First-principles data

At the r2SCAN level, Ti4N (space group Pm-3m) shows a DOS near E_F (about ±0.4 eV) of 0.944 states/eV per atom.

According to HISS, La2PSb (space group R-3m) has a DOS near E_F (about ±0.4 eV) of 0.079 states/eV per atom.

According to rVV10, BaSrMg4Ag6 (space group P6/mmm) ((10-10)-plane biaxial strain: +1.5%) has a DOS near E_F (about ±0.4 eV) of 0.475 states/eV per atom.

According to HSE12, WSTe (space group F-43m) (same cell size and shape as SnSTe) has a DOS near E_F (about ±0.4 eV) of 0.569 states/eV per atom.

At the MS2 level, Nb2TiAlC2 (space group P6_3mc) shows a DOS near E_F (about ±0.4 eV) of 0.317 states/eV per atom.

According to HSE06, MgSc3FeCo (space group I4/mmm) (remark: doubtful: the cells may be in different spin or electronic states, so their differences needn't come from the stated change) has a DOS near E_F (about ±0.4 eV) of 0.198 states/eV per atom and a maximum zone-centre vibrational frequency of the computational cell of 334.4 cm^-1.

According to PBEsol, CuAl2O4 spinel has a DOS near E_F (about ±0.4 eV) of 0.485 states/eV per atom, a spin polarization near E_F of -69.99 % and a maximum site-projected spin moment of 0.632 Bohr magnetons.

At the r2SCAN level, Pt3Au6ZnHg2 (space group Cmm2) shows a DOS near E_F (about ±0.4 eV) of 0.299 states/eV per atom, a maximum zone-centre vibrational frequency of the computational cell of 164.4 cm^-1 and an enthalpy of mixing ΔH_mix from the P4mm end members PtAu2Zn and PtAu2Hg of 14.30 meV per atom.

According to PBEsol, MnRu2Sn (space group R-3m) (same cell size and shape as MnRu2Ga) has a DOS near E_F (about ±0.4 eV) of 0.588 states/eV per atom, a maximum zone-centre vibrational frequency of the computational cell of 294.3 cm^-1 and a maximum site-projected spin moment of 2.958 Bohr magnetons. Measurements on unstrained MnRu2Sn (Fm-3m) find an ordered moment of 3.4 μB (for Mn, 15 K, neutron powder diffraction).

According to r²SCAN+D3(BJ), W2Ti2S7Se (space group P3m1) ((0001)-plane biaxial strain: -1.5%) has a DOS near E_F (about ±0.4 eV) of 0.235 states/eV per atom, a strain-induced change in total energy of 6.964 meV per atom and a mean in-plane normal stress in the tension-positive convention of -4.061 GPa.

At the HSE06 level, Sc2PdAg (space group Immm) shows a DOS near E_F (about ±0.4 eV) of 0.577 states/eV per atom.

At the HSE06 level, TaRuCoPt (space group P2/m) shows a DOS near E_F (about ±0.4 eV) of 0.303 states/eV per atom.

At the r2SCAN level, Ir5Ni (space group P4/mmm) shows a DOS near E_F (about ±0.4 eV) of 1.005 states/eV per atom.

At the HSEsol level, Ca2RhPdZn (space group Cm) shows a DOS near E_F (about ±0.4 eV) of 0.303 states/eV per atom.

At the r2SCAN level, WAlO4 (space group P2_1/c) shows a DOS near E_F (about ±0.4 eV) of 0.466 states/eV per atom, a Hill shear modulus of 112.3 GPa, an E_VRH of 292.4 GPa, a relative total energy (C2/m phase taken as zero) of 144.3 meV per atom, a VRH Poisson's ratio of 0.302 and a longitudinal sound velocity v_l (polycrystalline) of 7.265 km/s.

According to optB88-vdW, Hg3Ga3Sb2AsTe3 (space group Cm) has a DOS near E_F (about ±0.4 eV) of 0.072 states/eV per atom.